According to PET-OMAD-S (machine-learned potential), CdMgSSe (space group P3m1) (remark: without LO-TO splitting) has a highest zone-center phonon frequency of 325 cm⁻¹.

According to DFT (PBE), AlN₄Sc₃ (space group I4/mmm) (+1% biaxial strain in the (001) plane) has a mean electron effective mass of 0.24 electron masses.

At the DFT (PBEsol) level, Pd₅Sr (space group P6/mmm) shows a volume of 18.1 Å³ per atom. Measurements on it find a volume of 18.37 Å³/atom (diffraction).

According to vdW-DF, gamma-titanium aluminide (space group P4/mmm) has a computed band gap of 0.00 eV. As measured, TiAl (phase not stated) has a band gap of 0 eV (metallic, no gap).

At the r2SCAN meta-GGA level, vacancy-ordered double perovskite rubidium hexachloroplatinate shows a bulk modulus of 16 GPa.

According to HSE06 hybrid DFT, Al₂As₂InN (space group I4̄m2) (+2% biaxial strain in the (001) plane, other dimensions held) has a computed band gap of 0.39 eV.

At the PW91 level, GaInN₂ (space group P4̄m2) (+1.2% uniaxial strain along [001]) shows an energy relative to the unstrained cell of 0.703 meV/atom and a uniaxial stress, positive in tension of 1.485 GPa.

At the HSE06@PBE level, MgZnO2 (space group P3m1) shows a computed band gap of 3.59 eV. When MgZnO2 (alloy, P63mc) is measured, the band gap is 4.5 eV (film).

At the DFT (PBEsol) level, zircon-type scandium phosphate (space group I4₁/amd) shows a bulk modulus of 167 GPa.

According to PBE0@PBE, calcium oxide (CaO) has a computed band gap of 6.36 eV. In experiments on it, the band gap is 7.0 eV.

According to DFT (PBEsol), AuCu3-type In₃Y has a resistivity at 300 K of 12.6 μΩ cm. In the lab, it shows a resistivity of 8 μΩ cm (single crystal, 295 K, four-wire resistance).

According to DFT (PBEsol), MgRu2 (space group Fd-3m) has a density of 8.040 g/cm³, a mean distance to the nearest neighbour of 2.694 Å, a lattice constant a of 7.206 Å and a mean distance from the Ru site to its 6 nearest neighbours of 2.548 Å.

At the WC level, lithium fluoride (LiF) (remark: doubtful: the pseudopotential, basis or grid may have caused an error) shows a mean electron effective mass of 0.85 electron masses.

According to DFT (PBEsol), potassium fluoride (KF) (space group Fm3̄m) has a volume of 18.5 Å³ per atom. Experiment gives it a volume of 19.11 Å³/atom (diffraction).

According to DFT (PBEsol), C54 titanium disilicide (at 4 GPa) has a longest distance from Ti to its first shell of neighbours of 2.724 Å and a change in volume of -2.469 %.

According to DFT-LDA, HfN₃Zr₂ (space group I4/mmm) has a volume of 11.5 Å³ per atom.

According to revPBE, zinc-blende BP (space group F-43m) (+3.38% shear strain between [110] and [001]) has a hole mass (harmonic mean over directions) of 0.291 m_e.

At the DFT (PBEsol) level, zircon-type LuPO4 (space group I41/amd) (at 3 GPa) shows a volume of 11.2 Å³ per atom. In experiments on LuPO4 (I41/amd) at ambient pressure, the volume is 11.40 Å³/atom (diffraction).

At the DFT (PBEsol) level, 1T-lithium titanium disulfide (space group P3̄m1) (+1.6% biaxial strain in the (11-20) plane) shows a lattice constant a of 3.418 Å, a lattice constant c of 6.254 Å, a density of 3.156 g/cm³, a mean distance to the nearest neighbour of 2.476 Å, a shortest distance from Li to its first shell of neighbours of 2.564 Å and a longest distance from Li to its first shell of neighbours of 2.578 Å. In the lab, unstrained LiTiS2 (P-3m1) shows a = 3.455, c = 6.195 Å.

According to PET-OMAD-S (machine-learned potential), B₆HfV₂ (space group R3̄m) has a bulk modulus of 246 GPa.

At the DFT (PBEsol) level, L12 Pd₃Ti (space group Pm3̄m) shows a resistivity at 300 K of 11.8 μΩ cm.

According to AM05, hcp yttrium (space group P6₃/mmc) (remark: doubtful) has a mean Fermi velocity of 2.647 10⁵ m/s.

According to DFT (PBEsol), gallium nitride (GaN) (at 12 GPa) has a volume of 10.7 Å³ per atom. In experiments on GaN (P63mc) at ambient pressure, the volume is 11.52 Å³/atom (diffraction).

According to WC, HfTiC2 (space group P4/nmm) has a density of states within about 0.2 eV of the Fermi level of 0.150 states/eV per atom.